DFT results

Calculations on Be2Ta3 (space group P4/mbm) with DFT-LDA yield a formation energy of -0.2 eV per atom.
Calculations on Ir2Mo5Ta (space group P-4m2) with vdW-DF yield a density of states within about 0.2 eV of the Fermi level of 1.125 states/eV per atom.
With r²SCAN, we obtain for RbCsSbF5 (space group Amm2) a highest zone-centre vibration of the computed cell of 537.6 cm⁻¹ and an energy of mixing from Rb2SbF5 and Cs2SbF5 in the Cmcm structure of 6.005 meV/atom.
Calculations on Ba2HoSbO6 (space group Fm-3m) (-4.5% biaxial strain in the (001) plane) with GGA-PBEsol (remark: not the ground state) yield a net magnetic moment of 0.4 μB per atom.
Calculations on Cd2BaF6 (space group Immm) with HSE yield a computed smallest direct gap of 5.889 eV.
Calculations on BaPdSb2 (space group Cmcm) with HSE yield a computed band gap of 0.0 eV.
With r²SCAN, we obtain for Ba4Ge2SeS7 (space group P1) a computed smallest direct gap of 2.660 eV.
With GGA-PBEsol, we obtain for C15 CaAl2 (space group Fd-3m) a computed band gap of 0.0 eV.
With r2SCAN+D3(BJ), we obtain for CdI2-type vanadium diiodide (under uniaxial strain of +3% in the [1-100] direction, other dimensions fixed) a net magnetic moment of 1.0 μB per atom.
Calculations on Na2GeBrCl3 (space group Amm2) with r²SCAN yield a formation energy of -1.5 eV per atom.
With HSE06+D3(BJ), we obtain for Ti3ZrTe8 (space group R-3m) (-0.5% strain applied along the [1-100] axis) a computed band gap of 0.0 eV.
Calculations on Al3In4N7 (space group R3m) with GGA-PBEsol yield a bulk modulus of 157 GPa.
With r2SCAN+rVV10, we obtain for SnW2P (space group P4mm) a formation energy of 0.1 eV per atom.
With SCAN+rVV10, we obtain for TiAs2O6H2 (space group P-3) a volume of 12 Å³ per atom.
With r²SCAN, we obtain for hexagonal osmium monoboride a resistivity times mean free path, ρλ (in the basal plane) of 8.638 10⁻¹⁶ Ω m² and a resistivity times mean free path, ρλ (along c) of 16.09 10⁻¹⁶ Ω m².
Calculations on rock-salt tantalum carbide ((110) biaxial strain, ε = +1.6%) with r²SCAN (remark: doubtful) yield an energy relative to the unstrained cell of 11.26 meV/atom.
Calculations on anatase TiO2 (space group I41/amd) with PET-OMAD-S (machine-learned potential) yield a bulk modulus of 190 GPa. When it is measured, the bulk modulus is 179 GPa (anatase, isothermal, high-pressure compression).
Calculations on SrBa2H3O3Br3 (space group R3) with r²SCAN yield a volume of 21 Å³ per atom.
With r²SCAN, we obtain for MoPt2-type VPt2 (space group Immm) (+1% biaxial strain in the (001) plane) a density of states within about 0.2 eV of the Fermi level of 0.676 states/eV per atom, a mean Fermi velocity of 4.747 10⁵ m/s, an energy relative to the unstrained cell of 4.277 meV/atom and a mean in-plane stress, positive in tension of 4.599 GPa.
With DFT-LDA, we obtain for Hg6MgSe6Te (space group R3m) a volume of 29 Å³ per atom.
Calculations on BaSrF4 (space group P4/mmm) with GGA-PBEsol yield a density of 4.742 g/cm³, a mean distance to the nearest neighbour of 2.546 Å, a lattice constant a of 4.196 Å, a lattice constant c of 5.986 Å and a mean distance from the Sr site to its 8 nearest neighbours of 2.531 Å.
With SG4, we obtain for Ga5InNPSb4 (space group Pmm2) a formation energy of -0.1 eV per atom.
With rev-vdW-DF2, we obtain for BaCu2GeSe4 (space group I222) a lowest optical phonon at the zone centre (negative if imaginary) of 32.69 cm⁻¹.
Calculations on Ga5As4Sb (space group I-4) with DFT-LDA yield a volume of 23 Å³ per atom.
With r²SCAN, we obtain for In5PAs2Sb2 (space group C2/m) (applied [001]–[010] shear of +2.25%) a density of states within about 0.2 eV of the Fermi level of 0.467 states/eV per atom, an energy relative to the unstrained cell of 1.078 meV/atom and a shear stress of 0.664 GPa.
Calculations on Al2GaInN4 (space group P-42m) (pressure: 10 GPa) with N12 yield a volume of 11 Å³ per atom.
Calculations on ZnMgO2 (space group P4/nmm) (under uniaxial strain of +3% in the [100] direction, other dimensions fixed) with HSE yield a computed smallest direct gap of 4.394 eV. In the lab, ZnMgO2 (alloy, P63mc) shows a band gap of 4.5 eV (film).
With DFT-LDA, we obtain for Ga2Hg2S3Te (space group P3m1) (pressure: 1 GPa) a density of states within about 0.2 eV of the Fermi level of 0.478 states/eV per atom.
Calculations on ZrGeO4 (space group Cmmm) (-1.5% biaxial strain in the (001) plane) with GAM yield an energy relative to the unstrained cell of 5.788 meV/atom and a mean in-plane stress, positive in tension of -4.940 GPa.
Calculations on Al2Ga2N3As (space group P3m1) (pressure: 5 GPa) with r2SCAN-L yield a density of states within about 0.2 eV of the Fermi level of 0.129 states/eV per atom.
With r²SCAN, we obtain for lithium niobate (space group P4mm) a computed smallest direct gap of 3.113 eV. In experiments on LiNbO3 (R3c), the smallest direct gap is 3.8 eV (single crystal, optical absorption).
Calculations on palladium monotelluride (space group P42/mmc) with rev-vdW-DF2 yield a volume of 28 Å³ per atom. Measurements on PdTe (P63/mmc) find a volume of 21.17 Å³/atom (diffraction).